[r²SCAN+rVV10] dipotassium peroxide [Cmce, No. 64]: bulk elastic modulus = 40 GPa
[r2SCAN] La4B2Cl5 [Immm, No. 71], no spin: bulk elastic modulus = 33 GPa
[r²SCAN+rVV10] Tl2Cu2SnS4 [Ibam]: bulk elastic modulus = 42 GPa
[PBE] Mo5P3S2 [P-6m2, No. 187]: bulk elastic modulus = 211 GPa
[r2SCAN] Gd7Tl3C2 [Cmmm]: bulk elastic modulus = 68 GPa
[r²SCAN+rVV10] Rb2NaAu3As2 [P21/m, No. 11]: bulk elastic modulus = 29 GPa
[r²SCAN+rVV10] BePdF6 [P-1, No. 2]: bulk elastic modulus = 30 GPa
[r²SCAN+rVV10] BaH2BO3(OH) [P21, No. 4]: bulk elastic modulus = 61 GPa
[PBE] C15 YRh2: bulk elastic modulus = 154 GPa
[r²SCAN+rVV10] K2NaInAs2 [Ibam, No. 72]: bulk elastic modulus = 25 GPa
[r²SCAN+rVV10] NaZn2(BO3)Cl2 [R32, No. 155]: bulk elastic modulus = 37 GPa
[PBE] MgPd2Ga [Fm-3m]: bulk elastic modulus = 120 GPa
[r2SCAN] MgPd2Cd [I4/mmm]: bulk elastic modulus = 119 GPa
[r2SCAN] K3Ru4P4 [I4/mmm, No. 139]: bulk elastic modulus = 27 GPa
[PBE] ordered Zr0.5Ti0.5O2 [P2/c, No. 13]: bulk elastic modulus = 147 GPa [lab value: Zr0.5Ti0.5O2 (columbite-type (alpha-PbO2), disordered cations, Pbcn): bulk modulus = 144 GPa (ceramic, 300 K, high-pressure x-ray diffraction)]
[r2SCAN] ScFe2Si2 [I4/mmm, No. 139]: bulk elastic modulus = 133 GPa